Simulation summary

KPb2Cl5 (potassium lead chloride) (space group P2_1/c) by r2SCANh (remark: it relaxed far from the starting structure) => unit-cell parameter a 8.856 Å, b 7.984 Å, c-axis length 12.557 Å, angle β between lattice vectors a and c 90.04 °
pyrophanite (manganese titanate) by r²SCAN => unit-cell parameter a 5.117 Å, c-axis length 14.211 Å [measured: a = 5.14, c = 14.36 Å (E2_2 (ilmenite type))]
TmNi2B2C (thulium nickel borocarbide) (space group I4/mmm) by vdW-DF3-opt2 => unit-cell parameter a 3.475 Å, c-axis length 10.443 Å [measured: a = 3.494, c = 10.613 Å (diffraction)]
chalcopyrite ZnSnP2 (space group I-42d) by HSE06+D3 => unit-cell parameter a 5.595 Å, c-axis length 11.200 Å [measured: a = 5.651, c = 11.302 Å (chalcopyrite, ordered, X-ray diffraction)]
LiNb3O8 (lithium triniobate) (space group P2_1/c) by revPBE+D3 => unit-cell parameter a 7.486 Å, b 5.018 Å, c-axis length 15.296 Å, angle β between lattice vectors a and c 107.21 ° [measured: a = 7.459, b = 5.034, c = 15.27 Å (crystal structure determination, on the paper's own axes)]
Rh-V-Sn compound Rh2VSn (space group I4/mmm) by GGA-PBE => unit-cell parameter a 4.081 Å [measured: a = 4.062, c = 7.291 Å (diffraction)]
NaInTe2 (sodium indium telluride) (space group I4/mcm) by r2SCAN+D3 => unit-cell parameter a 8.265 Å, c-axis length 7.192 Å [measured: a = 8.33, c = 7.27 Å (diffraction)]
CuCd(SeO3)2 (space group P21/c) by BEEF-vdW => unit-cell parameter a 7.547 Å, b 11.412 Å, c-axis length 7.443 Å, angle β between lattice vectors a and c 95.18 °
Zr2Ag (space group I4/mmm) by HSE => unit-cell parameter a 3.265 Å, c-axis length 12.049 Å [measured: a = 3.253 Å (C11b)]
Ag2In2GeSe6 (space group Cc) by vdW-DF3-opt2 => unit-cell parameter a 12.774 Å, b 7.543 Å, c-axis length 12.717 Å, angle β between lattice vectors a and c 110.01 ° [measured: a = 12.692, b = 7.492, c = 12.644 Å (on the paper's own axes)]
layered LiCoO2 (space group R-3m) by PBE0 => unit-cell parameter a 2.797 Å, c-axis length 14.002 Å [measured: a = 2.816, c = 14.053 Å (layered rhombohedral, hexagonal setting, powder XRD)]
cubic BaZrO3 (space group Pm-3m) by revPBE+D3 => unit-cell parameter a 4.206 Å [measured: a = 4.2 Å (cubic perovskite)]
C15 CsBi2 by PBE0 => unit-cell parameter a 9.768 Å [measured: a = 9.746 Å (C15)]
B2 ZrCo (space group Pm-3m) by r2SCAN+D3 => unit-cell parameter a 3.191 Å [measured: a = 3.194 Å (diffraction)]
strontianite (strontium carbonate) (space group Pnma) by LDA => unit-cell parameter a 5.785 Å, b 5.029 Å, c-axis length 8.310 Å [measured: a = 6.027, b = 5.107, c = 8.414 Å (diffraction, on the paper's own axes)]
GdNi (space group Cmcm) by optB86b-vdW => unit-cell parameter a 3.710 Å, b 10.249 Å, c-axis length 4.200 Å [measured: a = 3.778, b = 10.365, c = 4.221 Å (diffraction, on the paper's own axes)]
K3CdB5O10 (space group P21/c) by PBE+D3 => unit-cell parameter a 7.552 Å, b 19.245 Å, c-axis length 8.411 Å, angle β between lattice vectors a and c 119.18 °
orthorhombic BaI2 (space group Pnma) by optB86b-vdW => unit-cell parameter a 8.835 Å, b 5.253 Å, c-axis length 10.662 Å [measured: a = 8.922, b = 5.304, c = 10.695 Å (diffraction, on the paper's own axes)]
alpha-calcium tetraborate by rev-vdW-DF2 => unit-cell parameter a 7.799 Å, b 9.897 Å, c-axis length 14.431 Å, angle β between lattice vectors a and c 121.55 °
Na3MoO4Cl (space group P4/nmm) by AM05 => unit-cell parameter a 7.564 Å, c-axis length 5.382 Å [measured: a = 7.494, c = 5.341 Å (296 K, diffraction)]
CsCeCdSe3 (space group Cmcm) by B3LYP => unit-cell parameter a 4.509 Å, b 16.520 Å, c-axis length 11.768 Å [measured: a = 4.388, b = 15.758, c = 11.424 Å (153 K, diffraction, on the paper's own axes)]
LiBaB9O15 (space group R-3c) by r2SCAN+D3 => unit-cell parameter a 10.973 Å, c-axis length 17.022 Å [measured: a = 10.982, c = 17.067 Å (diffraction)]
rutile nickel fluoride by optB86b-vdW => unit-cell parameter a 4.662 Å, c-axis length 3.080 Å [measured: a = 4.65, c = 3.084 Å (diffraction)]
Fe2B2O5 (iron pyroborate) (space group P-1) by vdW-DF-cx => unit-cell parameter a 3.072 Å, b 6.480 Å, c-axis length 8.835 Å, lattice angle α 102.51 °, angle β between lattice vectors a and c 87.97 °, lattice angle γ 94.78 ° [measured: a = 3.239, b = 6.168, c = 9.387 Å (single crystal, single-crystal X-ray diffraction, on the paper's own axes)]